First-principles data

| Crystal | Space group | System | Functional | Calculated energy band gap [eV] | lab value |
|---|---|---|---|---|---|
| BaGaN | P4/nmm | on the lattice of SrGaN | HISS | 0.00 | - |
| ordered Mg0.25Zn0.75S | P-43m | (001) biaxial strain, ε = -4.5% | GW (G0W0@r2SCAN) | 3.93 | Mg0.25Zn0.75S (alloy, P63mc): band gap = 3.95 eV (film, 300 K, optical transmission) |
| Ba2Ag2S2Se | C2/m | +3% (001) biaxial strain, out-of-plane dimension fixed | SCAN | 1.39 | - |
| HfZr3O8 | I-42m | - | HSE | 5.83 | - |
| Ti2V2Mn | I4/mmm | - | HSE12s | 0.00 | - |
| Hf2ZrGa3 | Cmmm | +0.75% biaxial strain in the (001) plane | rMS-RPBEl | 0.00 | - |
| ordered KLiSe0.5Te0.5 | P4mm | +2.4% strain along [110], no Poisson relaxation | mBEEF | 3.26 | - |
| ZrSnTe4 | I-4 | - | HISS+SOC | 0.96 | - |
| Cu2PbSeTe2 | Cmc21 | - | HISS | 0.00 | - |
| ordered Ba0.8Ca0.2Se | R-3m | - | DD-RSH-CAM | 3.03 | - |
| NaLiCuPS4 | I-4 | (001) biaxial strain, ε = +1.6% | HSE | 3.13 | - |
| Cs2SnF6 | P-3m1 | - | HSE | 8.00 | - |
| titanium monocarbide | P6/mmm | keeping the TiO lattice | HSE | 0.00 | - |
| Mg2InPN4 | Pmn21 | - | PBEsol+D3(BJ) | 1.84 | - |
| gahnite (zinc aluminate) | - | - | LDA | 4.04 | - |
| w-boron nitride | P63mc | - | r²SCAN | 5.72 | BN (phase not stated): band gap = 6.4 eV (300 K, indirect) |
| CsBrF2 | Pnnm | - | r2SCAN+SOC | 3.86 | - |
| TaNi3 | Fmmm | - | HSE | 0.00 | - |
| SrLu2S4 | Fd-3m | - | r2SCAN+D4 | 3.00 | - |
| HfTa2WO10 | P4mm | - | r2SCAN0 | 4.12 | - |
| Ba3GaO | Pm-3m | - | HSE | 0.00 | - |
| Sc2Ge | P4/nmm | on the lattice of Ti2Ge | HSE | 0.00 | - |
| GaAlB2N4 | R3m | - | HSE | 4.01 | - |
| ordered InTe0.25Se0.25S0.5 | Cm | - | revPBE0+SOC | 1.92 | - |